Computed values

DFT-r2SCAN run on ordered CuAl0.5Ga0.5O2 in Imm2, biaxial ε_∥ = -1%, (001) plane finished: average electron effective mass = 0.59 m₀
DFT (LDA) run on BaPbZrHfO6 in Pmmm (remark: doubtful) finished: average electron effective mass = 0.65 m₀
SCAN run on GaAl2BN4 in P3m1 finished: average electron effective mass = 0.32 m₀
DFT-r2SCAN run on Sb2STe2, two-dimensional crystal, biaxial strain ε_∥ = -2.4% (remark: doubtful) finished: average electron effective mass = 0.18 m₀
optB88-vdW run on Si in C2/m, +3.6% axial strain along [100] at fixed cross-section (remark: doubtful) finished: average electron effective mass = 0.27 m₀; vs lab value: unstrained Si (Fd-3m): electron mass = 0.26 mₑ (a conductivity mass)
DFT-PBE run on PbSbAsO6 in P312 finished: average electron effective mass = 0.37 m₀
DFT-PBE run on ScInBN3 in P-3m1 finished: average electron effective mass = 0.30 m₀
DFT-PBE run on chalcostibite CuSbS2, biaxial ε_∥ = +0.8%, (001) plane (remark: doubtful) finished: average electron effective mass = 0.42 m₀
DFT (LDA) run on LaLuTa2O8 (lanthanum lutetium tantalum oxide) in C2 finished: average electron effective mass = 1.41 m₀
DFT-PBE run on InAlSb2 in P-4m2, +2% biaxial strain in the (110) plane, other dimensions held (remark: doubtful: the gap is so narrow that the bands may be inverted) finished: average electron effective mass = 0.02 m₀
DFT-PBE run on CaZnSSe in P3m1 finished: average electron effective mass = 0.21 m₀
DFT-PBE run on LaAlTa2O8 (lanthanum aluminum tantalum oxide) in C2, biaxial ε_∥ = +1%, (100) plane finished: average electron effective mass = 1.03 m₀
DFT-PBE run on Ba2ScNbO6 (barium scandium niobium oxide) in Pmm2, (010) biaxial strain, ε_∥ = +2.4%, ε_⊥ = 0 (remark: doubtful) finished: average electron effective mass = 1.19 m₀
DFT-PBEsol run on Al2CdSe4 in Fd-3m finished: average electron effective mass = 0.09 m₀
AM05 run on Ga2AlPAs2 in P3m1, biaxial ε_∥ = +0.75%, (11-20) plane finished: average electron effective mass = 0.07 m₀
DFT-PBEsol run on SiZrO4 in R-3m (remark: doubtful) finished: average electron effective mass = 1.07 m₀